PET-OMat-S (machine-learned potential) run on TiCrN2 (No. 123) finished: shear modulus (Hill average) = 132.7 GPa, Young's modulus (Hill average) = 329.8 GPa, elastic constant C11 = 371.3 GPa, elastic constant C12 = 169.0 GPa, elastic constant C13 = 90.84 GPa, elastic constant C33 = 480.1 GPa
PBE run on β-TaNO finished: lattice constant a = 5.004 Å, lattice constant b = 5.062 Å, lattice constant c = 5.222 Å, density = 10.75 g/cm³, mean distance to the nearest neighbour = 2.034 Å, β of the conventional cell = 99.72 ° [measured: a = 4.967, b = 5.035, c = 5.183 Å (baddeleyite (monoclinic), 300 K, powder XRD, on the paper's own axes)]
PBEsol run on HfTi2VO8 (No. 65), neutral Ti vacancy (Vac_Ti), supercell size: 24 atoms, reference: pure elements finished: formation energy = 10.81 eV
HSEsol run on WMoS3Se (No. 6), atomically thin sheet, 1L finished: calculated smallest direct gap = 2.249 eV
PBE+D4 run on InGaAsSb (No. 156), (11-20)-oriented surface, film thickness 4.4 Å finished: ionization potential = 5.19 eV
PBEsol run on IrCoSi2 (No. 4) finished: volume = 12.0 Å³/atom
rSCAN run on TaGe2 (P6222), (0001) surface, 9.1 Å film (remark: doubtful: it includes the strain energy of another functional's geometry) finished: surface energy = 1.87 J/m2
LDA (VWN) run on CaFCl (No. 156), atomically thin sheet, 1L finished: electron effective mass = 0.84 m_e